DFT results

Calculations on L10 FeNi with DFT (PBEsol) yield a magnetic moment per atom of 1.57 μB/atom. As measured, FeNi (alloy, Fm-3m) has a saturation moment per atom of 1.64 μB (magnetic induction). Calculations on PdCo6Sn4 [P3m1] with r2SCAN meta-GGA yield a magnetic moment per atom of 0.72 μB/atom. With rVV10, we obtain for GeRu<sub>3</sub> [#221] a magnetic moment per atom of 0.44 μB/atom. Calculations on NbMn2Te6 [C2/m] with r²SCAN+rVV10 (remark: doubtful: it relaxed to a cell whose proportions differ from the given one's by over 8%) yield a magnetic moment per atom of 0.81 μB/atom. Calculations on CoPdPt<sub>2</sub> [#123] with DFT-LDA yield a magnetic moment per atom of 0.70 μB/atom. With DFT-LDA, we obtain for ZrCrIr6 [P4/mmm] (on the lattice of VCrIr6) a magnetic moment per atom of 0.05 μB/atom. Calculations on AgAu<sub>3</sub>Ni<sub>8</sub> [#187] with optPBE-vdW yield a magnetic moment per atom of 0.28 μB/atom. With HSE06 hybrid DFT, we obtain for Fe<sub>3</sub>S<sub>2</sub>Sn [#194] a magnetic moment per atom of 1.46 μB/atom. Calculations on GaMnRh<sub>2</sub> [#139] with DFT (PBEsol) yield a magnetic moment per atom of 1.02 μB/atom. Calculations on Co<sub>2</sub>FeNi<sub>5</sub> [#65] with HISS yield a magnetic moment per atom of 1.32 μB/atom. With r2SCAN meta-GGA, we obtain for Nb2Fe7 [C2/m] (on the lattice of Hf2Fe7) a magnetic moment per atom of 1.69 μB/atom. Calculations on CrN<sub>5</sub>Ti<sub>2</sub>Zr<sub>2</sub> [#8] (parallel spins) with DFT (PBEsol) yield a magnetic moment per atom of 0.21 μB/atom. Calculations on B<sub>2</sub>CPu [#166] ((10-10)-plane biaxial strain: +4.5%) with r2SCAN meta-GGA yield a magnetic moment per atom of 1.20 μB/atom. Calculations on ScMn2P2 [I4/mmm] with LDA (VWN) yield a magnetic moment per atom of 0.16 μB/atom. Calculations on Br<sub>6</sub>K<sub>2</sub>Os [#225] (uniaxially strained by +2% along [111]) with MN15-L yield a magnetic moment per atom of 0.22 μB/atom. Calculations on S<sub>5</sub>SeSn<sub>2</sub>V [#156] with r²SCAN+SOC yield a magnetic moment per atom of 0.11 μB/atom.